Calculated properties

Na2AgLuCl6 in No. 14 / HSE06 hybrid DFT / calculated energy band gap: 5.0 eV
TiRhAs in No. 216 / HSE06 hybrid DFT / calculated energy band gap: 1.6 eV
(SO2)(SOF2) in P1 / r²SCAN+D4 / calculated energy band gap: 3.3 eV
Mo3Se4S2 in No. 63 / HSE06 hybrid DFT / calculated energy band gap: 1.6 eV
BOF in No. 156 / HSE06 hybrid DFT / calculated energy band gap: 10.7 eV
Y2HfO5 in No. 12 / HSE06 hybrid DFT / calculated energy band gap: 5.2 eV
AgAlSiS4 in No. 7 / DFT (PBE) / calculated energy band gap: 2.6 eV
Fe2Co in No. 164 / r2SCAN meta-GGA / calculated energy band gap: 0.0 eV
Ca4PbO5 in No. 12 / HSE06 hybrid DFT / calculated energy band gap: 3.5 eV
ZnAlAsTe in No. 31 / r²SCANh / calculated energy band gap: 2.4 eV
NiBi2 in No. 63 / r²SCAN+rVV10 / calculated energy band gap: 0.0 eV
LiCu2O2 in No. 65 / r2SCAN meta-GGA / calculated energy band gap: 0.0 eV
LiNiFeCl6 in No. 34 / r²SCAN+U / calculated energy band gap: 2.0 eV
SrCaH4 in P21/m / HSE06 hybrid DFT / calculated energy band gap: 4.1 eV
CaZnOS in No. 186 / DD-r²SCANH with spin-orbit coupling / calculated energy band gap: 4.9 eV; vs observed: optical gap = 4.5 eV (the peak of the host exciton's band, not its onset, at 10 K, by luminescence excitation spectroscopy, on a powder)
delta-CsPbI3 / HSE06 hybrid DFT / calculated energy band gap: 3.2 eV
Lu3O3(BO3) in No. 62 / r2SCAN meta-GGA / calculated energy band gap: 4.1 eV
BaGd2PtO5 in P4/mbm / HSE06 hybrid DFT / calculated energy band gap: 4.0 eV
LiCoNiSn in No. 216, NM calculation / r2SCAN meta-GGA / calculated energy band gap: 0.0 eV
LiSrBi in No. 62 / r²SCAN+D3 / calculated energy band gap: 0.9 eV
BiAuOSe in No. 67 / HSE06+D3 / calculated energy band gap: 0.3 eV
LiCl·H2O in Cmcm / HSE06 hybrid DFT / calculated energy band gap: 7.0 eV
AgAuTe4 in P2/c / r2SCAN meta-GGA / calculated energy band gap: 0.0 eV; vs observed: band gap = 0 eV (metallic, no gap)
CsAu(CN)2 in No. 166 / HSE06 hybrid DFT / calculated energy band gap: 2.7 eV
ilmenite NaBiO3 in No. 148 / r²SCANh / calculated energy band gap: 2.6 eV; vs observed: band gap = 2.53 eV
Cs3ScCl6 in P21/c, start: r²SCAN / GW (G₀W₀@r²SCAN) / calculated energy band gap: 7.7 eV
TiSiO4 in P63mc / r2SCAN meta-GGA / calculated energy band gap: 4.6 eV
Ta2O4IBr in Amm2 / HSE06 hybrid DFT / calculated energy band gap: 1.6 eV
AlF3 in No. 65 / HSE06 hybrid DFT / calculated energy band gap: 10.0 eV; vs observed: AlF3 (R-3c): band gap = 11.0 eV (approximate value)
Si4ON4 in No. 25 / HSE06 hybrid DFT / calculated energy band gap: 3.5 eV
Ba4Al5Te11I in I-4 / HSEsol / calculated energy band gap: 2.5 eV
Eu2HIF2 in P-3m1 / r2SCAN meta-GGA / calculated energy band gap: 1.4 eV